Calculated properties

Crystal & Symmetry & Case & Method & Remark & Calculated minimum vertical gap between the valence and conduction bands [eV] & measured \\
\hline
chalcopyrite silver aluminium selenide & - & - & rev-vdW-DF2 & - & 1.06 & band gap 2.55 eV \\
zinc monoarsenide & Pbca & with r2SCAN cell and atomic positions & an optimally tuned hybrid with spin-orbit coupling & - & 1.26 & - \\
YLF (yttrium lithium fluoride) & - & - & r2SCANh & - & 10.04 & band gap 10.0 eV (scheelite) \\
strontium hydroxide & Pnma & - & revPBE & it relaxed far from the starting structure & 3.83 & - \\
NaCl-type sodium iodide & - & - & revTPSS & - & 3.96 & band gap 5.86 eV \\
orthorhombic lithium indium sulfide & - & - & optB88-vdW & - & 2.12 & band gap 3.57 eV (orthorhombic) \\
orthorhombic tin monoselenide & Pnma & structure from r2SCAN with the rVV10 vdW correction & G0W0 from r2SCAN, plus r2SCAN's shift by spin-orbit coupling & - & 1.50 & smallest direct gap 1.05 eV (orthorhombic layered Pmcn, 300 K, polarised white-light reflection/transmission) \\
cubic perovskite cesium lead trichloride & - & - & PBE+D3 & - & 2.07 & - \\
cristobalite-like boron phosphate & - & with r2SCAN cell and atomic positions & HSE06 with spin-orbit coupling & - & 9.75 & - \\
Cs1 La1 O12 P4 & P21 & - & HSE06+D3 & - & 7.26 & - \\
beta-SrCN2 & R-3m & on the r2SCAN structure & CAM-B3LYP & - & 8.17 & - \\
pyrite-type manganese ditelluride & - & - & HSE06 hybrid DFT & - & 0.91 & - \\
spinel CdFe2O4 & Fd-3m & on the r2SCAN+U structure & HSE06 hybrid DFT & - & 3.45 & CdFe2O4 (alloy, Fd-3m): smallest direct gap 2.1 eV (film, 130 nm, optical absorption) \\
lorándite TlAsS2 & - & structure from r2SCAN with the rVV10 vdW correction & G0W0 from r2SCAN, plus r2SCAN's shift by spin-orbit coupling & - & 2.62 & band gap 2.25 eV (lorandite, single crystal, polarized optical spectroscopy) \\
Ba2SmInSe5 & Cmc21 & - & BLYP & 4f levels left out & 1.07 & - \\
bismuth telluride chloride & P63mc & - & r2SCANh & - & 2.10 & band gap 0.7 eV (polar hexagonal layered, optical spectroscopy) \\
tetragonal bismuth oxide bromide & - & structure from r2SCAN with the rVV10 vdW correction & HSE06 with spin-orbit coupling & - & 2.88 & smallest direct gap 3.0 eV (293 K, optical absorption) \\
tetragonal barium tungstate & - & - & r2SCANh & - & 6.22 & - \\
F1 O5 Pb1 Se1 V1 & Pbca & with r2SCAN cell and atomic positions & an optimally tuned hybrid with spin-orbit coupling & - & 4.73 & - \\
sursassite Mn2Al3Si3O11(OH)3 & - & - & BLYP & - & 2.44 & - \\
O18 Se5 Sr2 V3 & Pnma & - & HSE06+D3 & - & 4.02 & - \\
rock-salt strontia & - & with r2SCAN cell and atomic positions & LC-ωPBE & - & 10.35 & smallest direct gap 5.79 eV (at X, at an unstated temperature, by optical measurements, on a single crystal) \\
P2 S8 Zn3 & P-4n2 & with r2SCAN cell and atomic positions & HISS & - & 3.96 & band gap 3.12 eV (optical) \\
Ba3 Bi2 O9 Te1 & P-3c1 & with r2SCAN cell and atomic positions & HSE06 hybrid DFT & - & 3.26 & - \\
terbium iron garnet & Ia-3d & - & PBE+D3 & 4f levels left out & 0.73 & - \\
paramelaconite (Cu4O3) & - & - & PBE0 & - & 3.25 & Cu4O3 (paramelaconite, I41/amd): smallest direct gap 1.37 eV (film, 300 K, UV-Vis-NIR transmission and reflectance) \\
calcium hexaboride & Pm-3m & - & B3LYP & - & 0.93 & band gap 1.0 eV (at X point, approximate, ARPES) \\
gamma-indium monoselenide & R3m & - & PBE0 & - & 2.15 & smallest direct gap 1.35 eV (rhombohedral) \\
Tb4GaSbS9 & Aea2 & - & vdW-DF2 & 4f levels left out & 2.11 & band gap 2.44 eV (orthorhombic) \\
titanium trisulfide & P21/m & - & r2SCAN0 & - & 1.92 & band gap 1.3 eV \\
Ag6Mo10O33 & P-1 & - & r2SCAN0 & - & 4.37 & - \\
As1 Nb2 Rb3 Se11 & Cc & - & revPBE & - & 1.32 & - \\